Within r2SCAN+U, Ba4CaMn2MoO12 (R3m) is found to have a V/N of 14.4 A^3/atom. SrLaMgRuO6 (Pc) was studied in DFT-HSE06, where its calculated E_g equals 2.74 eV. Within r2SCAN+rVV10, BiSc3Te2 (R-3m) is found to have a bulk modulus of 68 GPa. Ge2Te3 (C2/m) was studied in DFT-r2SCAN, where its calculated density equals 4.51 g/cm3, its E_hull (compound itself excluded from the hull) equals 21 meV per atom and its atomisation energy per atom equals 2.95 eV atom⁻¹. Within r2SCAN+rVV10, K3SbSe3 (P213) is found to have a V/N of 32.7 A^3/atom. When it is measured, the volume is 33.51 Å³/atom (diffraction). The (001) face of AsCd3Cl3 (Pnma) was studied in r2SCAN+rVV10 (remark: perhaps lowered by a distortion), where its surface formation energy equals 0.53 J/m2. LiBe2GaSe4 (I-42m) was studied in DFT-r2SCAN, where its high-frequency dielectric constant ε_∞ (r2SCAN) equals 5.67. Within r2SCAN+U, W2O5 (P2/m) is found to have a net spin moment of 0.00 μ_B/atom.